First-principles data

## ordered In0.5Ga0.5P [P3m1], (0001)-plane biaxial strain: -3%
HSE06 results
electron effective mass: 0.13 m₀
expt.: In0.5Ga0.5P (alloy, F-43m): electron mass = 0.092 m_e (film, optically detected cyclotron resonance)

## C12H4Br4O2 [P21/c]
r2SCAN+D3(BJ) results
calculated band gap E_g: 1.05 eV